First-principles data

rhombohedral K5CuSb2 (space group R-3m) was studied in evGW0@r2SCAN, where its calculated electronic band gap equals 1.87 eV.

orthorhombic Ga4NAs3 (space group Amm2) (fixed Al4NAs3 cell) was studied in WC, where its calculated electronic band gap equals 0.00 eV.

ScMoV4 (space group F-43m) was studied in HISS, where its calculated electronic band gap equals 0.00 eV.

NaMgSbO4 (space group I-4) (at 20 GPa) was studied in HSE06 hybrid DFT, where its calculated electronic band gap equals 3.78 eV.

Within DFT-LDA, Ta2V3Mn (space group R-3m) (on the lattice of Zr2V3Mn) is found to have a calculated electronic band gap of 0.00 eV.

monoclinic Ag2CO3 was studied in DFT-LDA, where its calculated electronic band gap equals 0.50 eV. Experimentally, it has a band gap of 2.5 eV (monoclinic).

Within HSE06 hybrid DFT, rhombohedral WTe2 (space group R3m) is found to have a calculated electronic band gap of 1.38 eV. As measured, WTe2 (1T' monolayer, Pmn21) has a band gap of 0.06 eV (monolayer, film, ARPES).

Within HSE06 hybrid DFT, Be3Zn3S5Se (space group P3m1) is found to have a calculated electronic band gap of 3.05 eV.

Within HSE06+D3(BJ), VSnS3Se (space group P3m1) is found to have a calculated electronic band gap of 0.00 eV.

monoclinic MgCd2HgSSe3 (space group Pm) was studied in DD-PBE0, where its calculated electronic band gap equals 1.50 eV.

Within revTPSS, trigonal MgSc2C2 (space group P-3m1) is found to have a calculated electronic band gap of 0.00 eV.

Within HISS, In4SbP3 (space group Pm-3m) (on the lattice of In4SbAs3) is found to have a calculated electronic band gap of 0.00 eV.

Within HLE17, tetragonal Ca4AsSeSCl (space group I-4m2) (+1% [100] uniaxial strain, lateral dimensions fixed) is found to have a calculated electronic band gap of 1.91 eV.

Within GLLB-SC, orthorhombic ZrTiGe2O8 (space group Immm) (P = 10 GPa) is found to have a calculated electronic band gap of 3.72 eV.

Within DFT-LDA, cubic NbRhCu4 (space group F-43m) (P = 3 GPa) is found to have a calculated electronic band gap of 0.00 eV.

Within evGW0@PBEsol, Si2N2O (space group Cmc21) (+1.6% biaxial strain in the (100) plane, other dimensions held) is found to have a calculated electronic band gap of 6.99 eV.

Within r2SCAN meta-GGA, rhombohedral InGaZnO4 (space group R3m) (P = 8 GPa) is found to have a calculated electronic band gap of 1.88 eV. In the lab, InGaZnO4 (R-3m) at ambient pressure shows a band gap of 3.5 eV (single crystal).

Within HSE12s, rhombohedral V2ZnN (space group R-3m) is found to have a calculated electronic band gap of 0.00 eV.

Within HSE06 hybrid DFT, monoclinic BaAs3 (space group P21/c) is found to have a calculated electronic band gap of 1.60 eV.

Within HSE06 hybrid DFT, ScGa3N3As (space group P3m1) is found to have a calculated electronic band gap of 0.00 eV.

tetragonal GaAs (space group P42/mnm) was studied in HSE06 hybrid DFT, where its calculated electronic band gap equals 1.37 eV. In experiments on GaAs (cubic, F-43m), the band gap is 1.4 eV (298 K).

CaZnO2 (space group Pnma) was studied in DD-r2SCANH, where its calculated electronic band gap equals 4.86 eV.

Within DD-RSH-CAM, rhombohedral ScIn2YN4 (space group R3m) is found to have a calculated electronic band gap of 2.35 eV.

Within DFT (PBEsol), NaCl-type TlBr is found to have a calculated electronic band gap of 1.84 eV. As measured, TlBr (Pm-3m) has a band gap of 2.66 eV (indirect).